Computed values

When CoNiSi (Amm2) is calculated with DFT-LDA (remark: doubtful: it includes the strain energy of another functional's geometry), the formation energy is -0.48 eV/atom. We ran MACE-MPA-0 (machine-learned potential) on LaAgSTe (P21/c) and found that its V/N is 25.7 A^3/atom. We ran PBE+D3(BJ) on AlB₂N₃ (Imm2) (under +2.25% shear between [010] and [001]) and found that its orientationally averaged effective hole mass (harmonic average) is 0.757 m_e. We ran MACE-MPA-0 (machine-learned potential) on Ge₂Ga₂Te₅ (P3̄m1) (remark: doubtful: it includes the strain energy of another functional's geometry) and found that its formation energy is -0.16 eV/atom. We ran DFT (PBEsol) on ScInSe3 (I-4m2) (-1.5% biaxial strain in the (001) plane) and found that its a-axis length is 3.812 Å, its c is 17.37 Å, its mass per unit volume is 5.221 g/cm3, its average nearest-neighbor distance is 2.596 Å, its minimum distance from In to its nearest neighbors is 2.540 Å and its first-shell In bond distance (max.) is 2.540 Å. We ran r2SCAN+rVV10 on NbWMo₂S₈ (P3m1) (remark: doubtful: it includes the strain energy of another functional's geometry) and found that its formation energy is -1.06 eV/atom. We ran DFT (PBE) on IrCoAgAl (F-43m) and found that its V/N is 14.2 A^3/atom. We ran DFT (PBE) on HfV₃Si₄ (Pmm2) (+2% biaxial strain parallel to (100)) and found that its V/N is 14.5 A^3/atom. We ran rev-vdW-DF2 on Li₄TaBiNb₂O₁₂ (R3) and found that its orientationally averaged effective hole mass (harmonic average) is 2.450 m_e. We ran rev-vdW-DF2 on AlBN₂ (C2/m) and found that its V/N is 10.9 A^3/atom. When Sr₅Al₉ (R3̄m) (-1% biaxial strain parallel to (0001)) is calculated with DFT (PBE), the a-axis length is 5.807 Å, the c is 35.88 Å, the mass per unit volume is 3.237 g/cm3, the average nearest-neighbor distance is 2.978 Å, the minimum distance from Al to its nearest neighbors is 2.714 Å and the first-shell Al bond distance (max.) is 3.429 Å. When unstrained Sr5Al9 (R-3m) is measured, a = 5.881, c = 35.71 Å (diffraction). We ran PET-OMat-S (machine-learned potential) on LaMnAu2 (P4/mmm) and found that its V/N is 21.4 A^3/atom.